rVV10 gives LaTe3 (Cmcm) a volume of 33.8 Å³ per atom.
vdW-DF2 gives cubic ScNi intermetallic (Pm-3m) a volume of 16.7 Å³ per atom. In the lab, it shows a volume of 15.94 Å³/atom (diffraction).
revPBE+D3 gives rock-salt PbTe (Fm-3m) an isotropic shear modulus of 27.4 GPa, an isotropic Young's modulus of 67.9 GPa, an isotropic Poisson's ratio of 0.241, an elastic constant C11 of 132 GPa, an elastic constant C12 of -0.3 GPa and an elastic constant C13 of -0.3 GPa. In experiments on it, the shear modulus is 22 GPa (cubic, polycrystal, 293 K, isotropic average from single-crystal data), the Young's modulus is 54.1 GPa (rock salt, ultrasonic sound velocity), the Poisson's ratio is 0.26, the C11 is 107.95 GPa (single crystal, 303.2 K) and the C12 is 8 GPa (cubic).
rVV10 predicts that rhombohedral B4C (R-3m) has a calculated least direct gap of 1.62 eV. In experiments on B4C (R-3m), the band gap is 2.09 eV (boron carbide, exact stoichiometry not stated; later revised value).
r2SCAN meta-GGA predicts that B2 RuGa (Pm-3m) has a magnetic moment of 0.00 μB per atom.
PBE0 predicts that Ti2InC (P63/mmc) (remark: the same as without the splitting, since it is a metal in PBE0) has a highest phonon at Γ with LO-TO splitting of 656 cm⁻¹.
LC-ωPBE predicts that tetragonal potassium sodium tin selenide (K3NaSn3Se8) (P4/nbm) (r2SCAN+rVV10 optimized structure) has a calculated least direct gap of 7.11 eV.
SCAN predicts that cubic calcium fluoride (CaF2) (Fm-3m) has an elastic constant C33 of 176 GPa, an elastic constant C44 of 35.8 GPa and an elastic constant C66 of 35.8 GPa. Measurements on it find a C44 of 34.49 GPa (single crystal, 220 K) and a C66 of 33.8 GPa (fluorite, single crystal).
DFT-LDA gives zinc-blende ZnSe (F-43m) a static dielectric constant of 10.1. Experimentally, it has a static permittivity of 9.12 (sphalerite, single crystal, clamped (constant strain)).
vdW-DF3-opt2 gives BaCrO4 (Pnma) a lattice constant a of 9.075 Å, a lattice constant b of 5.499 Å and a lattice constant c of 7.300 Å. Experimentally, it has a = 9.103, b = 5.526, c = 7.337 Å (diffraction, on the paper's own axes).
HSE06+D3 predicts that 2H-MoSe2 (P63/mmc) has a calculated least direct gap of 2.01 eV. In the lab, it shows a smallest direct gap of 1.54 eV (spectroscopic ellipsometry).
DFT (PBE) gives ErPdBi (F-43m) an isotropic shear modulus of 37.6 GPa, an isotropic Young's modulus of 97.6 GPa, an isotropic Poisson's ratio of 0.299, an elastic constant C11 of 127 GPa, an elastic constant C12 of 58.0 GPa and an elastic constant C13 of 58.0 GPa. As measured, it has a Young's modulus of 110 GPa (half-Heusler, polycrystal, spark plasma sintered, PEM).